Simulation summary

We ran r2SCAN+D3(BJ) on In2Si2O7 in C2/m (-2% uniaxial strain along [001]) and found that its volume per atom is 11.8 Å^3/atom. As measured, unstrained In2Si2O7 (C2/m) has a volume of 11.89 Å³/atom (300 K, diffraction).